Calculated properties

PBEsol gives LaSc2In3 in P4/mmm a lowest optical phonon at the zone centre (negative if imaginary) of 72.44 cm⁻¹.
r2SCAN gives Ge7C in Amm2 a lattice constant a of 3.834 Å, a lattice constant b of 7.666 Å, a lattice constant c of 10.87 Å, a density of 5.409 g/cm³, a mean distance to the nearest neighbour of 2.239 Å and a shortest distance from C to its first shell of neighbours of 2.083 Å.
r2SCAN gives InS in Pnnm (-1.6% biaxial strain in the (001) plane) a calculated smallest direct gap of 2.058 eV. As measured, unstrained InS (orthorhombic, Pnnm) has a smallest direct gap of 2.58 eV (single crystal, 10 K, optical absorption).
PBEsol gives ZrTi4HfN6 in P3m1 a volume of 10 Å³/atom.
HSE06+D3(BJ) predicts that Ta2AgF12 in P-1 has a volume of 15 Å³/atom. Experiment gives Ta2AgF12 (P-1) a volume of 14.84 Å³/atom (diffraction).
WC predicts that Zr2S in P6_3/mmc (+1.5% [0001] uniaxial strain, lateral dimensions fixed) has a calculated band gap of 0.0 eV.
optB86b-vdW predicts that HfTaS2Se2 in P2/m has a density of states within about 0.4 eV of the Fermi level of 0.396 states/eV per atom.
r2SCAN gives Cd3Pt4Li in I4/mmm a volume of 16 Å³/atom.
PBEsol predicts that Sn3Ge3Si2 in Pmm2 has a bulk modulus of 58 GPa.
r2SCAN gives CsRb3Br3I in Amm2 a mean electron effective mass of 0.38 m_e.
PBEsol predicts that BaPb3S4 in Cmmm has a shear modulus (Hill average) of 28.42 GPa, a Young's modulus (Hill average) of 72.95 GPa, a Poisson's ratio (Hill average) of 0.283, a longitudinal speed of sound in a polycrystal of 3.725 km/s and a transverse speed of sound in a polycrystal of 2.048 km/s.
MACE-MPA-0 (machine-learned potential) gives Mn3GaN in P-4m2 (with the lattice vectors of Mn3AgN) (remark: doubtful) a highest zone-centre vibration of the computed cell of 505.1 cm⁻¹.